NaSbSe2 (space group P21/c), start: r²SCAN / GW (G0W0@r²SCAN) / computed VBM–CBM gap 1.3 eV; vs measured: NaSbSe2 (Fm-3m): band gap 1.3 eV (298 K, approximate)
Li3NiAs2 (space group Pn-3m) / DFT-PBE / formation energy from the elements -0.4 eV/atom
Na2PdHg (space group F-43m) / DFT-r2SCAN / density ρ 7.34 g/cm3 / decomposition energy (negative if stable) 4 meV/atom / cohesive energy (E_coh) 1.88 eV/atom / DOS at the Fermi level 0.31 per eV per atom
Ba2CdAs2 (space group Ibam) / DFT-HSE06 / computed VBM–CBM gap 1.3 eV
LaMnNi4 (space group F-43m) / DFT-r2SCAN / net magnetic moment μ 1.0 Bohr magnetons per atom
SrNi4ZnSi3 (space group Cmcm) / DFT-r2SCAN / net magnetic moment μ 0.0 Bohr magnetons per atom
Ba2Ag(PO4)2 (space group C2/m) / DFT-HSE06 / formation energy from the elements -2.5 eV/atom
Li3MnSb2 (space group I-42d) / DFT-r2SCAN / formation energy from the elements -0.5 eV/atom
Cs2PdCl4 (cesium tetrachloropalladate(II)) (space group P4/mmm) / the RPA on the volume (on PBEsol's orbitals) / volume in the random-phase approximation 36.17 A^3/atom; vs measured: volume 36.76 Å³/atom (diffraction)
CsSrHgSb (space group F-43m) / DFT-HSE06 / computed direct gap E_g^dir 1.59 eV
Na3Ba2V2Se8 (space group P-4) / DFT-r2SCAN / average volume per atom 30 A^3/atom
SrNiF5 (space group C2/m) / r²SCAN+U / density ρ 4.63 g/cm3 / decomposition energy (negative if stable) 3 meV/atom
Tl3As (space group Pm-3m) / DFT-r2SCAN / net magnetic moment μ 0.0 Bohr magnetons per atom
Au2P3 (space group C2/m) / r²SCAN+rVV10 / density ρ 8.54 g/cm3 / decomposition energy (negative if stable) -56 meV/atom / cohesive energy (E_coh) 3.80 eV/atom / DOS at the Fermi level 0.02 per eV per atom
LiZn2AlS4 (space group Pmn21) / DFT-r2SCAN / average volume per atom 20 A^3/atom
Cr2IrB2 (space group Pnnm) / DFT-r2SCAN / maximum on-site magnetic moment 2.40 μ_B / magnetization 0.00 T / abs((N_↑ − N_↓)/(N_↑ + N_↓)) at E_F 0.0 %